Calculated properties

Formula	Symmetry	Case	Theory	Remark	Atomic volume [Å3/atom]	expt.
HfNb2O8Ti	Cmm2, orthorhombic	+4.5% isotropic strain within the (010) plane	GGA-PBEsol	-	12	-
beta-K2CO3	C2/c	-	GGA-PBE	-	16	K2CO3 (P21/c): volume = 15.66 Å³/atom (diffraction)
Cu2In	P6/mmm, hexagonal	-	GGA-PBEsol	-	15	-
Pb2Sb2SnTe6	R3m, rhombohedral	-	rev-vdW-DF2	-	34	-
CdSeTeZn	P3m1, trigonal	-	Stillinger-Weber (force field)	-	28	-
BaTiO3	Amm2	+0.5% biaxial strain in the (001) plane	rigid-ion Morse (force field)	doubtful	13	unstrained BaTiO3 (Amm2): volume = 12.87 Å³/atom (diffraction)
PtTe	P6_3/mmc, hexagonal	-	SevenNet-0 (machine-learned potential)	-	22	volume = 19.93 Å³/atom (diffraction)
InPd2Sb	Pmma, orthorhombic	-	MACE-MPA-0 (machine-learned potential)	-	21	-
ordered In0.5Al0.5N	Cm, monoclinic	uniaxially strained by +1.2% along [010]	GGA-PBE	-	13	-
Ta3Al	Pm-3n	-	PET-OMat-S (machine-learned potential)	-	18	-
AgCoVY	Amm2, orthorhombic	-	SevenNet-0 (machine-learned potential)	-	19	-
MoN2Ti	Cc, monoclinic	-1.5% isotropic strain within the (100) plane	GGA-PBEsol	-	9	-
half-Heusler IrMnSb	F-43m, cubic	+1.5% isotropic strain within the (111) plane	GGA-PBE	-	20	-
Al2CGeMg	P3m1, trigonal	under 3 GPa pressure	TPSS	-	15	-
BaHf2O6Sr	P4/mmm, tetragonal	-	GGA-PBEsol	doubtful	14	-
ordered Ga0.75Al0.25N	Pm, monoclinic	uniaxially strained by +1.2% along [010]	PET-OMAD-S+D3(BJ) (machine-learned potential)	-	11	-